Within optB88-vdW, orthorhombic ordered Hf0.5Ti0.5NbN2 (space group #25) (remark: doubtful: it includes the strain energy of another functional's geometry) is found to have a ΔHf of -1.6 eV atom⁻¹. Within PBE, orthorhombic TiNbSi4 (space group #22) is found to have a ΔHf of -0.6 eV atom⁻¹. Ag5PS4I2 (space group Amm2) was studied in revPBE+D3(BJ), where its ΔHf equals -0.3 eV atom⁻¹. hexagonal B2NP (space group #187) was studied in r2SCAN+D4, where its ΔHf equals 0.1 eV atom⁻¹. Within SevenNet-0 (machine-learned potential), GaB3As2Sb2 (space group P3m1) is found to have a ΔHf of 0.2 eV atom⁻¹. orthorhombic Ba2SnTiO6 (space group #38) was studied in SevenNet-l3i5 (machine-learned potential), where its ΔHf equals -2.6 eV atom⁻¹. Within LDA, Cs2O (space group Pnnm) (remark: doubtful: it includes the strain energy of another functional's geometry) is found to have a ΔHf of -1.2 eV atom⁻¹. Experimentally, Cs2O (R-3m) has a formation enthalpy of -345.9 kJ/mol, or -1.195 eV/atom (298 K, thermochemical tables). Within r2SCAN, cubic Sr2HfSnO6 (space group #225) is found to have a ΔHf of -3.1 eV atom⁻¹. Within RPBE, orthorhombic RbPbI3 (space group #62) (remark: doubtful: it includes the strain energy of another functional's geometry) is found to have a ΔHf of -1.0 eV atom⁻¹. Within SevenNet-0 (machine-learned potential), orthorhombic FeCoC2 (space group #26) (remark: doubtful: it relaxed to a cell whose proportions differ from the given one's by over 8%) is found to have a ΔHf of 0.4 eV atom⁻¹. Within PBE, hexagonal InScSe3 (space group #194) is found to have a ΔHf of -1.0 eV atom⁻¹. HfW2TiSi8 (space group Amm2) was studied in PW91, where its ΔHf equals -0.2 eV atom⁻¹. Pb3ZrTi2O9 (space group Cm) was studied in LDA, where its ΔHf equals -2.7 eV atom⁻¹. Within vdW-DF, ScB7N8 (space group Imm2) (remark: doubtful: it includes the strain energy of another functional's geometry) is found to have a ΔHf of -0.9 eV atom⁻¹. tetragonal Ag2Te (space group #139) was studied in PBEsol, where its ΔHf equals 0.0 eV atom⁻¹. As measured, Ag2Te (monoclinic, P21/c) has a formation enthalpy of -36 kJ/mol (298 K). Within r2SCAN, CsCl-type CsBr is found to have a ΔHf of -2.1 eV atom⁻¹. When it is measured, the formation enthalpy is -94.3 kcal/mol (CsCl type, 298 K). Within PW91, rhombohedral Ta3Se8 (space group #148) (remark: doubtful: it includes the strain energy of another functional's geometry) is found to have a ΔHf of -0.4 eV atom⁻¹. monoclinic HfGeSiO6 (space group #3) was studied in SevenNet-l3i5 (machine-learned potential), where its ΔHf equals -2.6 eV atom⁻¹. Within PET-OMAD-S (machine-learned potential), rhombohedral ordered CdSe0.4Te0.6 (space group #160) is found to have a ΔHf of -0.4 eV atom⁻¹. Sr2NiTeO6 (space group I4/m) was studied in PBEsol (remark: not the ground state), where its ΔHf equals -1.9 eV atom⁻¹. orthorhombic ordered W0.75Mo0.25SeTe (space group #25) was studied in PET-MAD-S 1.6+D3(BJ) (machine-learned potential), where its ΔHf equals -0.4 eV atom⁻¹. tetragonal ordered Ta0.5Nb0.5N (space group #123) was studied in PBE, where its ΔHf equals -0.9 eV atom⁻¹. tetragonal TiAuCu2 (space group #123) was studied in PBE (remark: doubtful: it includes the strain energy of another functional's geometry), where its ΔHf equals -0.1 eV atom⁻¹. Within PBE+U, Ba2FeAlO5 (space group Imma) is found to have a ΔHf of -2.8 eV atom⁻¹. tetragonal ordered Ba0.5Sr0.5NbO3 (space group #123) was studied in LAK (remark: doubtful: it includes the strain energy of another functional's geometry), where its ΔHf equals -3.1 eV atom⁻¹. Within PBE, hexagonal TmMn3FeC (space group #191) is found to have a ΔHf of -0.1 eV atom⁻¹. orthorhombic HfV3S4O4 (space group #65) was studied in r2SCAN (remark: doubtful: it includes the strain energy of another functional's geometry), where its ΔHf equals -1.8 eV atom⁻¹. Within PBE+D3(BJ), tetragonal Sr3Fe2O5I2 (space group #139) is found to have a ΔHf of -2.1 eV atom⁻¹. Within PET-OMAD-S (machine-learned potential), orthorhombic IrRh2Al3 (space group #65) is found to have a ΔHf of -1.0 eV atom⁻¹. Within PBE, rhombohedral In3Ga4P7 (space group #160) (remark: doubtful: it includes the strain energy of another functional's geometry) is found to have a ΔHf of -0.3 eV atom⁻¹. cubic BaO2 (space group #225) was studied in PBEsol, where its ΔHf equals -1.1 eV atom⁻¹. Measurements on BaO2 (I4/mmm) find a formation enthalpy of -629.7 kJ/mol (298 K). BiSbSeTe2 (space group C2/m) (C2/m order with 67% unlike pairs) was studied in LDA, where its ΔHf equals -0.2 eV atom⁻¹.